DFT results

At the DFT (PBE) level, rhombohedral LiCuHBr [R3m] shows a calculated minimum direct band gap of 2.292 eV.

When bulk PbSe (rocksalt, Fm-3m) is measured, the smallest direct gap is 0.29 eV (300 K). According to DFT-LDA, a (001)-oriented surface of clausthalite (PbSe) (12.4 Å film) has a calculated minimum direct band gap of 0.738 eV.

At the TPSS level, a (100)-oriented surface of orthorhombic Al₃As₂Sb [Imm2] (10.3 Å film) shows a calculated minimum direct band gap of 0.936 eV.

Experimentally, bulk SiC (cubic, F-43m) has a smallest direct gap of 6.0 eV (300 K). At the HSE06 hybrid DFT level, a (101̄0)-oriented surface of 4H-SiC (5.4 Å film, hydrogen-capped) shows a calculated minimum direct band gap of 4.217 eV.

According to WC, a (001) film of GeO2 (about 7 Å thick) has a calculated minimum direct band gap of 0.598 eV.

According to DFT (PBE), the (11-20) surface of Sn3Si [R3m] (6.7 Å film, hydrogen-capped) has a calculated minimum direct band gap of 1.242 eV.

At the HSE06@PBE level, monoclinic ordered Hf₀.₅Zr₀.₅O₂ [Pc] shows a calculated minimum direct band gap of 6.257 eV.

At the DFT-LDA level, a 2D form of monoclinic zirconium tin sulfide (ZrSn₂S₆) [C2/m] (1 layer) shows a calculated minimum direct band gap of 1.256 eV.

According to HSE06@PBE, trigonal beryllium zinc sulfide (BeZn₂S₃) [P3m1] has a calculated minimum direct band gap of 4.011 eV.

According to DFT (PBE), a (100)-oriented surface of tetragonal LaZnSbO [P4/nmm] (8.5 Å film) has a calculated minimum direct band gap of 0.522 eV.

At the HSE06 hybrid DFT level, a 2D form of triclinic MoTe₄Br [P1̄] (1 layer) shows a calculated minimum direct band gap of 1.644 eV.

As measured, SnS2 (CdI2 type (C6), P-3m1) has a smallest direct gap of 2.88 eV (direct transition, optical absorption). At the HSE06@PBE level, 4H-SnS₂ [P6₃mc] shows a calculated minimum direct band gap of 2.205 eV.

Experiment gives bulk TlI (Cmcm) a band gap of 2.8 eV. According to HSE06@PBE, a (110)-oriented surface of CsCl-type TlI [Pm3̄m] (14.9 Å film) has a calculated minimum direct band gap of 2.554 eV.

At the PBE0 level, a (100)-oriented surface of orthorhombic scandium tantalum oxide (ScTaO₄) [Cmmm] (13.3 Å film) shows a calculated minimum direct band gap of 3.657 eV.

In experiments on In0.5Al0.5P (alloy, F-43m), the smallest direct gap is 2.69 eV (film, 5 K). At the AM05 level, CuPt-ordered In₀.₅Al₀.₅P [R3m] shows a calculated minimum direct band gap of 1.823 eV.

According to HSE06@PBE, trigonal GaBP₂ [P3m1] has a calculated minimum direct band gap of 1.863 eV.

As measured, bulk MgGeO3 (Pbca) has an optical gap of 5.68 eV (polycrystal, 295 K, diffuse reflectance). According to DFT (PBEsol), a (001)-oriented surface of clinopyroxene MgGeO₃ (7.6 Å film) has a calculated minimum direct band gap of 1.930 eV.

In experiments on W0.5Mo0.5Se2 (alloy, P63/mmc), the smallest direct gap is 1.6 eV (80 K, reflectance). According to DFT-LDA, orthorhombic ordered W₀.₅Mo₀.₅Se₂ [Pmma] has a calculated minimum direct band gap of 1.136 eV.

According to AM05, a (010)-oriented surface of alumotantite (AlTaO₄) (5.6 Å film) has a calculated minimum direct band gap of 4.447 eV.

At the PBE+D3 level, monoclinic ordered In₀.₂Ga₀.₄Al₀.₄As [Cm] shows a calculated minimum direct band gap of 0.497 eV.

At the HSE06@PBE level, a (101̄0) surface slab of gallium arsenide (GaAs) (about 10 Å thick, with Sb for the outermost As) shows a calculated minimum direct band gap of 0.951 eV.

As measured, bulk Zr0.5Ti0.5O2 (alloy, Pbcn) has a band gap of 3.65 eV (diffuse reflectance at room temperature). According to DFT (PBEsol), a (001)-oriented surface of monoclinic ordered Zr₀.₅Ti₀.₅O₂ [P2/c] (10.2 Å film) has a calculated minimum direct band gap of 2.325 eV.

According to r2SCAN meta-GGA, a (112̄0)-oriented surface of rhombohedral VGe₂Sb [R3m] (3.6 Å film) has a calculated minimum direct band gap of 0.499 eV.

According to DFT-LDA, a (010)-oriented surface of monoclinic lead tin sulfide (Pb₃Sn₂S₅) [C2/m] (8.8 Å film) has a calculated minimum direct band gap of 0.448 eV.